formula; space group; case; theory; remark; result; observed
beryllium diphosphide; Pna2₁, orthorhombic; carriers: electrons; a model fitted to full electron-phonon transport (PBEsol, on bands fitted to HSE06's); -; peak thermoelectric power factor for electron doping 51 μW/(cm K²); -
(112̄1)-oriented B2 Be3 Co1 Cr3 surface; P6̄2m, hexagonal; -; DFT (PBEsol); -; surface formation energy 3.18 J/m2; -
Cr1 Hf1 O6 Sb1; P2₁/c, monoclinic; -; r2SCAN+U; -; volume 11.2 Å^3/atom; -
silicon sesquioxide; R3̄c, rhombohedral; gap: HSE06, wavelength: 589, thickness: 500; DFT (r2SCAN); -; computed Kane parameter E_p for the transition across the lowest direct bandgap 3.97 eV; -
Ga1 Ge3 Ti2; C2, monoclinic; -; DFT (r2SCAN); -; "theoretical density 6.67 g/cm^3; energy above the convex hull of competing phases 76 meV/atom; atomisation energy per atom 4.36 eV per atom; density of states at the Fermi energy 0.50 per eV per atom"; -
tungsten sulfoselenide; P3̄m1, trigonal; carriers: holes; PBEsol, with the gap widened to HSE06's; -; "optical dielectric constant ε_∞ with the gap opened to match HSE06 11.5; static relative permittivity ε_r with the bandgap opened to match HSE06 11.6"; -
C6 Ca1; R3̄m, rhombohedral; -; DFT (r2SCAN); -; volume 10.3 Å^3/atom; -
Cs1 O3 Sb1; C2/m, monoclinic; -; PBE0; -; "computed lowest direct bandgap 4.35 eV; theoretical density 5.65 g/cm^3; energy above the convex hull of competing phases 52 meV/atom"; -
B2 Co1 Sc1; Pnma, orthorhombic; -; DFT (r2SCAN); -; incompressibility 202 GPa; -
TlCuHfS3; Pnma; (001) surface; DFT (r2SCAN); -; surface formation energy 0.26 J/m2; -
K3BaYZrSb4; P1; -; DFT (r2SCAN); -; computed energy band gap 0.90 eV; -
As2Te2Se; P21/c; temperature: 600, bands: hse06, carriers: electrons, doping: 19; strained cells' levels (r2SCAN, without spin-orbit coupling); -; electron deformation potential 1.3 eV; -
Sc1 Tc2; Fd3̄m, cubic; -; anisotropic Eliashberg theory in r2SCAN; -; Tc within anisotropic Migdal-Eliashberg theory at the r2SCAN level 14.0 K; Sc1 Tc2 (P63/mmc): superconducting temperature 10.9 K
Pb4 Sb2 Te1; R3̄m, rhombohedral; -; DFT (r2SCAN); only rough, in a semimetal; second-highest principal plasma energy divided by the highest 1; -
SrCuO2; Cmcm; -; r2SCAN+U; -; volume 14.3 Å^3/atom; -
MgPdF6; R-3; gap: HSE06, wavelength: 193, period: 100, width: 30, height: 150; Meep, on r2SCAN with the gap of HSE06; -; "WGP extinction ratio at 193 nm 27.6 dB; wire-grid polarizer transmittance at 193 nm 29 %"; -
Al4 Ba1 O8 Pb1; Pm, monoclinic; -; DFT (r2SCAN); -; "shear modulus μ 41 GPa; Young's modulus (Y) 107 GPa"; -
Ge1 In2 N4 Zn1; I4̄2m, tetragonal; -; r2SCAN+rVV10; -; net magnetic moment μ 0.00 μB/atom; -
Ca5MgZn8O2N8; R-3m; -; DFT (r2SCAN); -; "theoretical density 5.05 g/cm^3; atomisation energy per atom 3.77 eV per atom"; -
TlBaPrSc2Se2S4; Cc; -; DFT (r2SCAN); 4f moments left out; net magnetic moment μ 0.00 μB/atom; -
Co5 Fe1 Ga4; P4/mmm, tetragonal; -; DFT (r2SCAN); -; E_form -0.20 eV per atom; -
C10 Mo4 Sc4 Ta1 Ti1; R3̄m, rhombohedral; -; DFT (r2SCAN); -; "theoretical density 6.89 g/cm^3; energy above the convex hull of competing phases 13 meV/atom; atomisation energy per atom 6.93 eV per atom; density of states at the Fermi energy 0.46 per eV per atom"; -
Cu1 Mn13 Te24 Zn10; C222, orthorhombic; -; a learned potential, Reuss's bound at 300 K, on a structure that the potential relaxed and DFT didn't; -; MLFF Reuss bound on the bulk modulus at room temperature 45.2 GPa; -
ZnTe; F-43m; gap: own, wavelength: 248, period: 100, width: 30, height: 150; Meep, on r2SCAN with the gap of VASP's r2SCAN; -; "WGP extinction ratio at 248 nm 37.3 dB; wire-grid polarizer transmittance at 248 nm 46 %"; -